Simulation summary

Sr₄LaBiTe₄ in I4/m | r²SCAN | formation energy from the elements: -1.86 eV/atom
Y5N3F4 in I4/mmm | r²SCAN+D4 | spectral width of the transparent region above the lowest plasmon frequency: 0.76 eV | energy width of the hyperbolic regime: 0.48 eV | CIELAB chroma C*_ab: 32 | L*: 59 | a* value: 9 | CIE b*: 31
BaGe₂As₂ in P4₂mc, temperature: 300, bands: hse06, carriers: holes, doping: 19 | perturbation theory (r²SCAN) | ε_∞ (AMSET input): 12.4
Rh₈ZnGeSi₂ in Pm | GGA-PBEsol | line resistivity at 8 nm linewidth and 300 K (square cross-section): 62.0 μΩ·cm
MgAl2 in Fd-3m | r²SCAN | formation energy from the elements: -0.01 eV/atom
Ag₄MoO₅ in I4̄ | r²SCAN+U | K_0: 37 GPa
tetragonal yttrium oxyfluoride | HSE | calculated minimum vertical gap between the valence and conduction bands: 6.89 eV; vs observed: YOF (R-3m): band gap = 7.2 eV (powder)
Ba₈Mn₄O₁₃ in C2 | r²SCAN+U | volume: 17.3 Å3/atom
chalcopyrite-type zinc tin phosphide | G0W0@r²SCAN (with r²SCAN's spin-orbit coupling added) | smallest direct bandgap in single-shot GW (G₀W₀) with spin–orbit effects: 1.64 eV | smallest vertical gap minus band gap by single-shot GW including spin-orbit effects: 0.00 eV
4H-AlN in P63mc, temperature: 300 | r²SCAN | phonon thermal conductivity along the c axis at 300 K from r2SCAN Boltzmann transport calculations: 207.30 W m-1 K-1; vs observed: AlN (phase not stated): thermal conductivity = 180 W/(m K) (ceramic, sintered with 8% Y2O3, yttrium aluminate second phase)
ZrTaONS₂ in P2₁ | r²SCAN | K_0: 158 GPa
RbCoMn2O6 in P-31m | r²SCAN+U | volume: 14.1 Å3/atom